Computed values

[MS0] Ni3V2O8 (space group P-1): largest spin moment on one atom = 1.688 μB [measured: Ni3V2O8 (Cmce): ordered moment = 2.28 μB (single crystal, for Ni, 0.1 K, single-crystal neutron diffraction)]
[DFT-r2SCAN] B6P2AsSb3 (space group P3m1), -1.6% isotropic strain within the (10-10) plane: lowest optical phonon at the zone centre (negative if imaginary) = 65.72 cm⁻¹